Simulation summary

## C14H8S6 in P21/c, pressure: 3 GPa
rVV10 results
hole eff. mass (directional harmonic avg.): 1.837 m0

## CoFe3Mo2 in P63/mmc
MACE-MPA-0 (machine-learned potential) results
E_form: -0.01 eV/atom

## TaTcIrAl in P42/mmc
PBEsol results
E_form: -0.66 eV/atom

## BaTeH6 in C2
AM05 results
remark: doubtful: it includes the strain energy of another functional's geometry
E_form: 0.19 eV/atom

## Ge2MnTe4 in R-3m, +0.5% biaxial strain in the (0001) plane
rev-vdW-DF2 results
remark: doubtful
E_strained − E_unstrained: 0.272 meV per atom

## Cd2Hg2STe3 in P3m1
r2SCAN results
lattice parameter a: 4.532 Å
lattice parameter c: 14.81 Å
density: 6.560 g cm⁻³
mean nearest-neighbour distance: 2.732 Å

## Li2PbSi in F-43m
PBEsol results
min. optical phonon freq. at Γ (imag. as negative): 134.7 1/cm

## CdHgZnTe3 in P3m1
MACE-MPA-0 (machine-learned potential) results
remark: without LO-TO splitting
highest phonon wavenumber at q = 0 (without LO–TO splitting): 163 1/cm

## In3La2S6Y in C2/m
SCAN results
remark: doubtful: it includes the strain energy of another functional's geometry
E_form: -1.64 eV/atom

## YIn5AlN7 in R3m, +2% biaxial strain in the (0001) plane, other dimensions held
r2SCAN results
computed smallest valence-to-conduction band gap at the same k-point: 0.953 eV

## FeIr7 in Fm-3m
vdW-DF-cx results
magnetic moment: 0.00 μ_B/atom

## CrIr2Sn in Fm-3m
r2SCAN results
min. optical phonon freq. at Γ (imag. as negative): 111.2 1/cm

## GeS4Te in P2/m, lattice parameters set to SnTeS4 values
LDA results
near-Fermi-level density of states (DOS, window half-width ≈ 0.2 eV): 0.109 states/eV per atom

## Ag3Cu3Ti2 in Pmm2, +2.4% biaxial (001) strain at constant perpendicular cell length
EAM (force field) results
E_strained − E_unstrained: 13.98 meV per atom
mean in-plane normal stress in the tension-positive convention: 5.638 GPa

## InSSc3Te5 in Cm
BEEF-vdW results
CBM effective mass: 0.39 m0

## Te6TiVZr in Cm, (001)-plane biaxial strain: +1.6%
r2SCAN results
near-Fermi-level density of states (DOS, window half-width ≈ 0.2 eV): 0.361 states/eV per atom
spin polarization near E_F: 41.05 %
max. atomic spin moment m_s: 1.896 Bohr magnetons

## TiSi in Cmmm, +1.5% uniaxial strain along [001], other dimensions held
SG4 results
remark: without LO-TO splitting
highest phonon wavenumber at q = 0 (without LO–TO splitting): 352 1/cm

## NO2Ti3 in P-3m1
r2SCAN results
volume per atom: 9.7 Å³/atom

## AuBr6CuK2 in I4/mmm
PBEsol results
volume per atom: 29.5 Å³/atom

## AsC4P3Ti2V6 in Cm
HSE06 results
computed band gap E_g: 0.00 eV

## AuCs2F6Rh in Fm-3m
WC results
E_form: -2.05 eV/atom

## In2Ga2AsSb3 in R-3m
r²SCAN+D3(BJ)-ATM results
E_form: -0.03 eV/atom

## Cr3FeNb2 in R-3m
r2SCAN results
magnetic moment: 0.57 μ_B/atom

## Br3FH2Sc2 in P3m1, +6.75% shear, axes [11-20] and [0001]
GW (G₀W₀@r²SCAN) results
computed smallest valence-to-conduction band gap at the same k-point: 5.020 eV

## C7H4BrNO in P21
r²SCAN+D3(BJ) results
E_form: -0.01 eV/atom

## C3Sc4 in I-43d, (001)-plane biaxial strain: +1.5%
TM results
computed band gap E_g: 0.44 eV

## C30H12O4 in P-1
HSE06+D3(BJ) results
computed band gap E_g: 1.93 eV
experiment: C30H12O4 (P-1): optical gap = 2.2 eV (film, UV-vis absorption onset)

## S3V2 in R-3c
AM05 results
remark: doubtful: it includes the strain energy of another functional's geometry
E_form: -1.00 eV/atom

## MgInH5 in Immm
r2SCAN results
volume per atom: 12.0 Å³/atom

## HgBe3S3Se in Pmm2
PET-OMat-S (machine-learned potential) results
E_form: -0.71 eV/atom

## F6HgPb in R-3
evGW@r²SCAN results
computed band gap E_g: 4.69 eV

## Br3Mn in R-3, in the ferromagnetic phase
rev-vdW-DF2 results
volume per atom: 26.7 Å³/atom